Simulation summary

According to r2SCAN+D3(BJ), C₂₀H₂₄N₄O₁₀ (space group P1̄, #2) (at p = 1.5 GPa) (remark: doubtful: the cell isn't fully relaxed) has a volume of 8.3 Å³ per atom. Experiment gives C20H24N4O10 (P-1) at ambient pressure a volume of 9.40 Å³/atom (90 K, diffraction).
According to HSE06, InSbSe₄ (space group C2/m, #12) has a calculated band gap of 0.00 eV.
At the PBEsol+SOC level, ordered WMn₂Ge₀.₅Si₀.₅ (space group P4/mmm, #123) shows a density of states within about 0.2 eV of the Fermi level of 0.461 states/eV per atom.
At the PBEsol+DMFT level, Au6Mn5 (space group Immm) (at 8 GPa) shows a calculated band gap of 0.00 eV.
According to vdW-DF-cx, Ga8N4P2SbAs (space group Cm) has a density of states within about 0.4 eV of the Fermi level of 0.114 states/eV per atom.
At the HSE06 level, NaScO₂ (space group R3̄m, #166) (with the lattice vectors of NaYbO₂) shows a calculated smallest direct gap of 5.782 eV and a hole mass (harmonic mean over directions) of 2.112 m_e.
At the M11 level, CuCd2GaTe4 (space group Pmn21) shows a calculated smallest direct gap of 5.706 eV and a median energy of the optical transitions of 9.560 eV.
At the PBEsol+D3(BJ) level, HgBeS₂ (space group R3m, #160) shows a hole mass (harmonic mean over directions) of 0.343 m_e.